rigid-ion Morse (force field) run on O6 Sc2 Sn1 Zn1 in R3, rhombohedral, +2% axial strain in the [0001] direction finished: cell volume per atom = 11.6 Å³ per atom
PBEsol run on Cl1 F3 Li2 Pd1 in Amm2, orthorhombic finished: softest optical mode frequency at q = 0 (negative if unstable) = -93.23 cm^-1
r²SCAN-L run on Al3 Ga1 N4 in Amm2, orthorhombic, +1% axial strain in the [100] direction finished: computed E_gap = 3.59 eV [lab value: Al0.75Ga0.25N (alloy, wurtzite, P63mc): band gap = 5.25 eV (film, 300 K, deep-UV photoluminescence)]
PBEsol run on In6 Zr1 in Fm-3m, cubic (remark: without LO-TO splitting) finished: highest optical phonon frequency at Γ = 179 cm^-1
mBJ run on Al5 As1 Sb4 in I-4, tetragonal finished: effective mass of electrons = 0.33 m0
HISS run on Al1 As2 Ga1 in C2/m, monoclinic, cell parameters taken from GaAlP₂ finished: computed E_gap = 0.84 eV
PBEsol run on Ga4AlP4As in I-4m2 finished: formation enthalpy = -0.42 eV atom⁻¹
r2SCAN run on Cd4MgTe5 in I-4m2 finished: formation enthalpy = -0.66 eV atom⁻¹
PBEsol run on As1 Ga3 In1 P3 in R3m, rhombohedral finished: cell volume per atom = 22.0 Å³ per atom
TPSSh run on Hg4 Mg1 S4 Se1 in R3m, rhombohedral finished: computed min. direct gap = 0.592 eV
PET-OMat-S (machine-learned potential) run on MgTiAgIn in P4mm finished: c44 = 51.12 GPa, νH = 0.284, longitudinal sound speed in the polycrystalline material = 4.329 km s⁻¹, polycrystalline shear wave velocity = 2.378 km s⁻¹, ΘD (elastic) = 293.7 K
PET-OMAD-S (machine-learned potential) run on La1 Pt1 Sn3 in I4mm, tetragonal finished: softest optical mode frequency at q = 0 (negative if unstable) = 25.73 cm^-1
r2SCAN run on PtCu in Cmcm finished: electron-phonon interaction constant lambda = 0.289, conduction-electron mean free path at 300 K = 10.48 nm
DD-r²SCANH+SOC run on LaScO₃ (lanthanum scandate) in P-6m2, hexagonal, cell parameters taken from LaYO₃ finished: computed min. direct gap = 4.451 eV [lab value: unstrained LaScO3 (Pnma): band gap = 6.0 eV (onset of optical conductivity)]
HISS+SOC run on Au1 Mg1 Rb1 S2 in Cmme, orthorhombic finished: computed E_gap = 3.17 eV
r²SCAN+SOC run on Cu3 Sc3 Se8 Si1 in P-4, tetragonal, -1.2% equibiaxial strain in (001) finished: cell volume per atom = 24.5 Å³ per atom